Ag7 Ga2 In2 Sn1 [#65], Pt_Ag center (next to 8 Ag and 4 Sn), 1 out of 14
functional: HSE12s
DOS near EF (about ±0.4 eV): 0.273 states/eV per atom

(1 1 1) fcc Co surface, 10.0 Å thick layer
functional: MVS
total magnetic moment per atom: 1.83 μ_B/atom

(10-10) Ca1 Ge1 Zn1 surface [#189], 17.9 Å thick layer
functional: DFT (r2SCAN)
theoretical energy gap: 0.00 eV

ZnAs2 [P21/c], Co substituting for Zn (site 1 of 2), 1 in 8
functional: LAK
theoretical largest Eg near the Fermi energy: 0.399 eV
theoretical energy of the lowest unoccupied state relative to the highest occupied state: 0.399 eV
observed: undoped ZnAs2 (monoclinic, P21/c): band gap = 1.05 eV (exciton optical spectroscopy)

Ba2 O2 S2 Si1 [#11], As_S center (5-fold site), 1 out of 8
functional: MS2
M_tot per cell: 1 μB
maximum atom-resolved spin moment: 0.339 μB

SiGe [Fmmm], (001) surface, 14.6 Å film, hydrogen-capped
functional: DFT-PBEsol
CBM depth below vacuum: 3.86 eV

BaPd2GaSb [P4/nmm], (100) surface, 6.9 Å film
functional: hybrid DFT (HSE06)
DOS near EF (about ±0.2 eV): 0.530 states/eV per atom

(0 0 1) α-cristobalite BeF2 surface, 8.3 Å thick layer
functional: hybrid DFT (HSE06)
⟨dNN⟩: 1.497 angstrom
height difference between the highest and lowest nuclei in the film: 7.321 angstrom
shortest interatomic distance: 1.400 angstrom

Zr4NbC5 [R-3m], N substituting for C (site 1 of 3), 20% N
functional: hybrid DFT (HSE06)
DOS near EF (about ±0.4 eV): 0.206 states/eV per atom

Al1 Ba4 Zn1 [#123], V_Zn^0 center, 24-atom simulation cell
functional: DFT (r2SCAN)
DOS near EF (about ±0.4 eV): 0.991 states/eV per atom

Ge1 Ru2 Ta1, (100) thin film, ≈8-Å-thick layer, indices in the ordered crystal's lattice basis
functional: DFT-PBEsol
a: 4.130 angstrom
cell length b: 6.791 angstrom
⟨dNN⟩: 2.606 angstrom
z_max − z_min of the atomic positions: 6.483 angstrom

NiV2Se6 [C2/m]
functional: BEEF-vdW
DOS near EF (about ±0.4 eV): 0.358 states/eV per atom

B11 TiAg [#129], In_Ag center, 1 out of 16
functional: hybrid DFT (HSE06)
substitutional energy: -0.23 eV

NiAs-type SnCu [#194], Al_Sn center, 1 out of 16
functional: MACE-MPA-0 (machine-learned potential)
substitutional energy: 0.09 eV

C4 N1 O3 Ti8 [#166], V_Ti^0 center (next to 3 C, 1 N and 2 O), 32-atom cell, μi = μi(pure element)
functional: OFR2
remark: doubtful: it includes the strain energy of another functional's geometry
E_form: 4.02 eV

Ag2 Ba1 Bi1 P1 [#129]
functional: r2SCAN+SOC
DOS near EF (about ±0.4 eV): 0.240 states/eV per atom

(1 0 0) Eu1 Ga4 surface [#139], 4.3 Å thick layer
functional: DFT (r2SCAN)
E_vac − EF: 4.09 eV

C-type Lu2Si2O7, Be_Si center, 1 out of 6
functional: DFT (r2SCAN)
M_tot per cell: 2 μB
maximum atom-resolved spin moment: 0.574 μB

Al2B5N7 [Cm], neutral Al vacancy, 70-atom cell
functional: DFT (LDA)
remark: doubtful: the moment doesn't fit the electron count, so bands are partly filled on this k-mesh
M_tot per cell: 1.936 μB
maximum atom-resolved spin moment: 0.521 μB

B1 Co1 [#141], Ni_Co center, 1 out of 16
functional: DFT (r2SCAN)
remark: doubtful: it includes the strain energy of another functional's geometry
substitutional energy: -0.19 eV

Ag1 Ca2 Ga3 Ge4 [#21], Sn_Ga center (4-fold site), 1 out of 9
functional: DFT (LDA)
remark: doubtful: it includes the strain energy of another functional's geometry
substitutional energy: 0.46 eV

Mn1 Sc1 Si1, (100) thin film, about 8 Å thick, orientation given in the ordered crystal's axes, with chromium in place of the outermost manganese
functional: hybrid DFT (HSE06)
total magnetic moment per atom: 1.04 μ_B/atom

Hf2TiSiO8 [I-4m2], Bi substituting for Ti, 1 in 4
functional: r2SCAN+D3(BJ)-ATM
remark: doubtful: it includes the strain energy of another functional's geometry
substitutional energy: 8.59 eV

Ag1 As1 Ca1 O4 [#82]
functional: rMS-RPBEl
theoretical energy gap: 1.96 eV

(1 0 0) Fr1 Ga1 P1 surface [#71], 7.7 Å thick layer
functional: DFT (r2SCAN)
⟨dNN⟩: 2.639 angstrom
height difference between the highest and lowest nuclei in the film: 6.635 angstrom
shortest interatomic distance: 2.152 angstrom

Al2 C1 O1 [#122]
functional: DFT (r2SCAN)
a: 4.407 angstrom
c lattice constant: 9.170 angstrom

(10-10) Co3 Ni1 surface [#194], 8.5 Å thick layer
functional: HISS
remark: doubtful: the cells may be in different spin or electronic states, so their differences needn't come from the stated change
DOS near EF (about ±0.2 eV): 0.152 states/eV per atom
near-EF spin polarization: 36.59 %
maximum atom-resolved spin moment: 2.155 μB

P1 Pd1 S1 [#60], atomically thin sheet, layer count 2
functional: r2SCAN+rVV10
cleaving energy: 0.48 J/m2

ordered Sn0.25Ge0.75 [#5]
functional: DFT (r2SCAN)
a: 13.17 angstrom
cell length b: 5.898 angstrom
c lattice constant: 8.363 angstrom
ρ: 5.437 g/cm³
⟨dNN⟩: 2.511 angstrom
β (conventional cell): 108.3 °

Ni1 Pt4 V3 [#47], Vac_Pt^0 center (next to 4 Ni, 4 Pt and 4 V), 32-atom cell, μi = μi(pure element)
functional: DFT-PBEsol
E_form: 2.83 eV

K1 Na1 O2 Tl2 [#8], Zn_Tl center (site 1 of 2), 1 out of 12
functional: hybrid DFT (HSE06)
theoretical largest Eg near the Fermi energy: 1.674 eV
theoretical energy of the lowest unoccupied state relative to the highest occupied state: 0.000 eV

Ca4 Co1 Ni3 O4 [#69]
functional: MACE-MPA-0 (machine-learned potential)
compression modulus: 82 GPa